First-principles data

crystal & space group & case & functional & E_form [eV per atom] & measured \\
\hline
pyrite-type FeTe2 & Pa-3, no. 205 & - & DFT-PBEsol & -0.2 & FeTe2 (Pnnm): formation enthalpy = -17.2 kcal/mol (298 K) \\
triclinic PbNa2O2 & P-1, no. 2 & - & r2SCAN+rVV10 & -1.5 & - \\
orthorhombic Zr4HfN6 & Cmcm, no. 63 & - & DFT-r2SCAN & -1.8 & - \\
Zn16GeSi15As16P16 & C2 & - & r2SCANh & -0.3 & - \\
tetragonal Au2BaSe2 & I41/amd, no. 141 & - & DFT-r2SCAN & -1.0 & - \\
tetragonal Ga2AgLiTe4 & I-4, no. 82 & - & DFT-HSE06 & -0.6 & - \\
tetragonal Sn2Ag2Sr & I4/mmm, no. 139 & - & DFT-r2SCAN & -0.4 & - \\
tetragonal Pd15MgLa16Sb32 & I-42m, no. 121 & - & r2SCAN+rVV10 & -1.0 & - \\
Bi2O2Se & I4/mmm & - & DFT-r2SCAN & -1.0 & formation enthalpy = -437.7 kJ/mol (298 K, temperature dependence of measured decomposition pressure) \\
Hf3NiGe3 & C2/m & - & DFT-PBEsol & -0.8 & - \\
tetragonal InAu4Cu3 & I4/mmm, no. 139 & - & DFT-r2SCAN & -0.1 & - \\
FeCo2Al2 & I4/mmm & - & DFT-r2SCAN & -0.3 & - \\
orthorhombic MoCr7Ho8O32 & I222, no. 23 & - & DFT-r2SCAN & -2.9 & - \\
monoclinic BiNdSr2O6 & P21/c, no. 14 & - & DFT-r2SCAN & -2.6 & - \\
monoclinic Pb2Cs2Se3 & C2/c, no. 15 & - & r2SCAN+rVV10 & -1.0 & - \\
Ag8Cu8Zn8Sn7WSe32 & I-4 & - & r2SCAN+rVV10 & -0.4 & - \\
BaSr2SeO6 & P21/c & no spin & r2SCAN+rVV10 & -2.3 & - \\
trigonal CuAg18N6Se5O18 & P3, no. 143 & - & DFT-r2SCAN & 0.0 & - \\
monoclinic GeSi2O6 & C2, no. 5 & - & DFT-HSE06 & -2.5 & - \\
hexagonal TlLaLi & P-62m, no. 189 & - & DFT-r2SCAN & -0.4 & - \\
monoclinic Fe3Si2O8 & P21/c, no. 14 & - & DFT-HSE06 & -2.2 & - \\
tetragonal Pd2ZrCa & P4/mmm, no. 123 & - & DFT-r2SCAN & -0.7 & - \\
LaDyO3 & Pnma & - & DFT-r2SCAN & -3.8 & - \\
hexagonal Nb4MnS8 & P63/mmc, no. 194 & - & DFT-r2SCAN & -1.3 & - \\